[PET-MAD-S 1.6 (machine-learned potential)] TaRu2Al [P4/mmm]: enthalpy of formation = -0.74 eV atom⁻¹
[LDA] In2AlGaP3As [Pmm2]: enthalpy of formation = -0.32 eV atom⁻¹
[PBEsol] ScVB2 [P21/m]: enthalpy of formation = -0.57 eV atom⁻¹
[PBE] IrCu3Al5 [Imm2] (remark: doubtful: it includes the strain energy of another functional's geometry): enthalpy of formation = -0.18 eV atom⁻¹
[r²SCAN] PtPdSi2 [P21/m]: enthalpy of formation = -0.62 eV atom⁻¹
[PBE] Si5GeAs3P3, 2D sheet: enthalpy of formation = -0.10 eV atom⁻¹
[r²SCAN+SOC] LaB5C [P4mm] (remark: doubtful: it includes the strain energy of another functional's geometry): enthalpy of formation = -0.38 eV atom⁻¹
[PET-MAD-S 1.6 (machine-learned potential)] Y4As2Se3 [P-6m2]: enthalpy of formation = -1.68 eV atom⁻¹
[PBE] ordered AlP0.5Sb0.5 [Cm]: enthalpy of formation = -0.35 eV atom⁻¹
[PBEsol] tetragonal tin monophosphide: enthalpy of formation = -0.07 eV atom⁻¹
[LDA] KYAl8 [C2/m]: enthalpy of formation = -0.12 eV atom⁻¹
[rev-vdW-DF2] TiNbSi2 [Immm] (remark: doubtful: it includes the strain energy of another functional's geometry): enthalpy of formation = -0.46 eV atom⁻¹
[PBEsol] AuCuGe2 [P-3m1] (remark: doubtful: it includes the strain energy of another functional's geometry): enthalpy of formation = 0.02 eV atom⁻¹
[WC] CdS [P63mc]: enthalpy of formation = -0.64 eV atom⁻¹; vs experiment: CdS (α, wurtzite, P63mc): formation enthalpy = -34.5 kcal/mol, or -0.748 eV/atom (298 K)
[SevenNet-0 (machine-learned potential)] orthorhombic calcium zirconate [Pnma]: enthalpy of formation = -3.28 eV atom⁻¹; vs experiment: formation enthalpy = -3.662 eV/atom (298 K, Kubaschewski's thermochemical tables)
[PET-MAD-S 1.6 (machine-learned potential)] ordered Hf0.5Ti0.5S3 [Pm], 2D sheet, 1L (remark: doubtful: it includes the strain energy of another functional's geometry): enthalpy of formation = -1.26 eV atom⁻¹
[r²SCAN] rhombohedral aluminum carbide (remark: doubtful: it includes the strain energy of another functional's geometry): enthalpy of formation = -0.28 eV atom⁻¹; vs experiment: formation enthalpy = -209 kJ/mol (298 K)
[r²SCAN] GaAl5P3As3 [P3m1]: enthalpy of formation = -0.65 eV atom⁻¹
[PBE] Nb2Se8I [I422] (remark: doubtful: it includes the strain energy of another functional's geometry): enthalpy of formation = -0.58 eV atom⁻¹
[PBE] TaVP2 [C2] (remark: doubtful: it includes the strain energy of another functional's geometry): enthalpy of formation = -0.90 eV atom⁻¹
[RPBE] Hf2TiCo3Ge2Si [Pm] (remark: doubtful: it includes the strain energy of another functional's geometry): enthalpy of formation = -0.61 eV atom⁻¹
[r²SCAN] Sn2Ge6TeSSe6 [Cm] (remark: doubtful: it includes the strain energy of another functional's geometry): enthalpy of formation = -0.22 eV atom⁻¹
[PET-OMAD-S (machine-learned potential)] HfZrTaSe6 [Cm] (remark: doubtful: it includes the strain energy of another functional's geometry): enthalpy of formation = -1.14 eV atom⁻¹
[r²SCAN] digallium pentatelluride (Ga2Te5) [I4/m]: enthalpy of formation = -0.31 eV atom⁻¹